Simulation summary

monoclinic Nb2SbO6 in C2/c, #15 | HSE06 hybrid DFT | sizes of the largest moments within atomic spheres (Nb) 0.22 μB
K2Ni2(SO4)3 in P213 | HSE06 hybrid DFT | sizes of the largest moments within atomic spheres (Ni) 1.76 μB; vs measured: ordered moment 2.44 μB (cubic langbeinite, single crystal, for Ni, 0.7 K, pulsed-field magnetization up to 60 T)
trigonal Mn3Na6Cl14 in P3, #143 | HSE06 hybrid DFT | sizes of the largest moments within atomic spheres (Mn) 4.33 μB
orthorhombic MnLiPO4 in Cmcm, #63 | HSE06 hybrid DFT | sizes of the largest moments within atomic spheres (Mn) 4.26 μB; vs measured: MnLiPO4 (olivine, Pnma): ordered moment 5.2 μB (for Mn, neutron diffraction)
CsCuPdF5 in Imma | HSE06 hybrid DFT | sizes of the largest moments within atomic spheres (Cu) 0.84 μB
La4Ni3FeO12 in P-1 | HSE06 hybrid DFT | sizes of the largest moments within atomic spheres (Fe) 3.72 μB | sizes of the largest moments within atomic spheres (Ni) 1.42 μB
Ruddlesden-Popper Co3Nd4O10 in P21/c, #14 | HSE06 hybrid DFT (remark: 4f moments left out) | sizes of the largest moments within atomic spheres (Co) 2.29 μB
FeVO4 in Imma | HSE06 hybrid DFT | sizes of the largest moments within atomic spheres (Fe) 4.04 μB; vs measured: FeVO4 (P-1): ordered moment 4.51 μB (for Fe, the largest of three sites, along the ellipse's major axis, at 2 K, by neutron diffraction)
trigonal GaNiCsF6 in P312, #149 | HSE06 hybrid DFT | sizes of the largest moments within atomic spheres (Ni) 1.76 μB
tetragonal V2Ni2SrO8 in I41cd, #110 | HSE06 hybrid DFT | sizes of the largest moments within atomic spheres (Ni) 1.70 μB
trigonal TcMn2Sr3O9 in P-3m1, #164 | HSE06 hybrid DFT | sizes of the largest moments within atomic spheres (Mn) 3.09 μB | sizes of the largest moments within atomic spheres (Tc) 1.01 μB
monoclinic Rh2NiTe4 in C2/m, #12 | HSE06 hybrid DFT | sizes of the largest moments within atomic spheres (Ni) 0.95 μB